S4 Sb1 Ta1 (No. 156) by DFT-LDA => calculated Eg 0.0 eV
Hg1 Pb1 S2 (No. 166) by hybrid DFT (HSE06) => calculated Eg 0.7 eV
KBiTi2O6 (Amm2) by DFT (PBE) => calculated Eg 2.5 eV [expt.: K0.5Bi0.5TiO3 (alloy, P4mm): optical gap = 3.01 eV (ceramic, direct, UV-visible)]
Pr2TiAlO6 (R-3), +1% uniaxial strain along [0001], other dimensions held by DFT (PBE) => calculated Eg 0.0 eV
Ge2 Sb1 Sc1 Te5 (No. 156), +0.8% uniaxial strain along [1-100] by rev-vdW-DF2 => calculated Eg 0.4 eV
W2S3Te (Imm2), +1% uniaxial strain along [100] by B3LYP => calculated Eg 1.2 eV
Cd3 Mg3 S5 Te1 (No. 156), +2.25% shear strain between [0001] and [1-100] by PBE0@PBE => calculated Eg 1.7 eV
Cd2 O6 Si1 Sn1 (No. 146) by PBE0@PBE => calculated Eg 4.0 eV
O6 Sn2 Ti1 Zr1 (No. 25), on the lattice of Pb2ZrTiO6 by hybrid DFT (HSE06) => calculated Eg 2.6 eV
Al2 O6 Sr1 Zr1 (No. 155) by optB88-vdW => calculated Eg 3.4 eV
cuprostibite (Cu2Sb), +0.75% biaxial strain in the (001) plane by DFT (r2SCAN) => calculated Eg 0.0 eV [expt.: unstrained Cu2Sb (P4/nmm): band gap = 0 eV (a metal, no gap)]
Hf1 O8 Zr3 (No. 38), at 15 GPa by HSE06@PBE => calculated Eg 6.1 eV
pre-perovskite PbTiO3 by PW91 => calculated Eg 2.2 eV
Be3 O4 Zn1 (No. 38) by PBE+U => calculated Eg 3.6 eV
Ga3AlAs4 (P-4m2), -1% biaxial strain in the (001) plane by DFT (PBEsol) => calculated Eg 0.7 eV [expt.: Ga0.75Al0.25As (alloy, F-43m): band gap = 1.81 eV (film, 300 K, direct, reflectivity)]
As4 In5 P1 (No. 8), -4.5% biaxial strain in the (001) plane, other dimensions held by HSEsol => calculated Eg 0.9 eV
Ba1 O6 Sr1 Ti2 (No. 6), +1.2% biaxial strain in the (001) plane by DFT (r2SCAN) => calculated Eg 2.4 eV [expt.: Ba1 O6 Sr1 Ti2 (alloy, Pm-3m): band gap = 3.46 eV (film, optical absorption edge)]
Hf1 N3 Nb2 (No. 164), at 5 GPa by DFT (PBEsol) => calculated Eg 0.0 eV
Al2 C4 Nb3 Ti3 (No. 164) by rSCAN => calculated Eg 0.0 eV
ZnSnP2 (Fdd2), I-4 order by HSE06@PBE => calculated Eg 1.8 eV [expt.: ZnSnP2 (I-42d): band gap = 1.66 eV]
Cd10 S1 Se8 Te1 (No. 8) by PBEsol+D3(BJ) => calculated Eg 0.3 eV
Cd1 H2 Sn1 Sr1 (No. 156) by HSEsol (remark: doubtful: the step to a band edge, which was taken from another method's bands, may not hold here) => calculated Eg 0.0 eV
Hf1 O4 Sn1 (No. 65), -0.5% uniaxial strain along [010] by HSE06@PBE => calculated Eg 3.9 eV
Cr1 Hf1 N3 Ta1 (No. 44) by DFT (PBEsol) => calculated Eg 0.0 eV